Within MACE-MPA-0 (machine-learned potential), cubic Rb$_{2}$AgRuF$_{6}$ [Fm$\bar{3}$m] is found to have an average volume per atom of 17.5 Å^3/atom.
Within vdW-DF2, NbRu8 [I4/mmm] is found to have an average DOS within approximately ±0.2 eV of the Fermi level of 1.169 states/eV per atom.
trigonal Pd$_{2}$Zn$_{3}$ [P$\bar{3}$m1] (+3% equibiaxial strain in (0001), other strain components zero) was studied in SevenNet-0 (machine-learned potential), where its strain energy per atom equals 19.36 meV per atom and its mean in-plane normal stress in the tension-positive convention equals 5.854 GPa.
cubic VSi [P2$_{1}$3] was studied in r2SCAN, where its average volume per atom equals 13.1 Å^3/atom.
Within MS-B86bl, rhombohedral VBSe [R$\bar{3}$m] is found to have an average DOS within approximately ±0.2 eV of the Fermi level of 0.322 states/eV per atom.
Within PBEsol, tetragonal MnFe$_{8}$Pt$_{3}$Pd$_{4}$ [P4mm] (lattice parameters set to MnFe$_{8}$Co$_{3}$Pd$_{4}$ values) is found to have a net magnetic moment μ of 1.51 Bohr magnetons per atom.
hexagonal Nb$_{2}$IrAl$_{3}$ [P6$_{3}$/mmc] was studied in HSE06 (remark: doubtful: it includes the strain energy of another functional's geometry), where its ΔH$_{f}$ equals -0.75 eV per atom.
Si [P43212] was studied in mBJ, where its computed bandgap equals 1.60 eV. Measurements on Si (phase not stated) find a band gap of 1.12 eV (indirect, intrinsic).
monoclinic CuCdAlS$_{3}$ [Cm] was studied in GW (G₀W₀@HSE06), where its computed lowest direct bandgap equals 1.919 eV.
Within HSE12s, RbCuMnTe2 [I-4m2] (+2.4% uniaxial strain along [001], other dimensions held) is found to have a computed bandgap of 2.03 eV.
trigonal Pt$_{3}$ZrTeSe$_{7}$ [P3m1] was studied in HSE06+D3(BJ), where its average DOS within approximately ±0.4 eV of the Fermi level equals 0.122 states/eV per atom.
Within PBEsol+DMFT, tetragonal Ag₂FeCuP₂O₈ [P-4] (keeping the Ag₂FeCuAs₂O₈ lattice) is found to have a largest long-lived d-shell local moment in the paramagnetic state of 3.828 μB and a max. d-shell μ$_{inst}$ of 3.855 μB.
Within r²SCAN+D3(BJ), monoclinic AuF$_{3}$ (gold(III) fluoride) [C2/m] is found to have a density ρ of 6.948 g cm⁻³, an average nearest-neighbor distance of 1.938 Å, a unit-cell edge length a of 7.452 Å, a b of 8.786 Å, a c lattice constant of 5.003 Å and a lattice angle β of the conventional cell of 132.2 degrees. When AuF3 (hexagonal, P6122) is measured, the density is 6.75 g/cm³ (298 K).
Within r2SCAN, tetragonal Zn$_{2}$SnSe$_{4}$ [I$\bar{4}$2m] (remark: without LO-TO splitting) is found to have a highest phonon wavenumber at q = 0 (without LO–TO splitting) of 233 cm⁻¹.
Within PET-OMAD-S (machine-learned potential), rhombohedral Sc$_{2}$In$_{2}$GaN$_{5}$ [R3m] is found to have a ΔH$_{f}$ of -0.78 eV per atom.
ε-molybdenum(VI) oxide (uniaxially strained by -1.5% along [100]) was studied in r2SCAN, where its computed lowest direct bandgap equals 2.858 eV. Measurements on MoO3 (orthorhombic alpha-MoO3, Pnma) find a smallest direct gap of 3.2 eV (nanostructure, diffuse reflectance spectroscopy).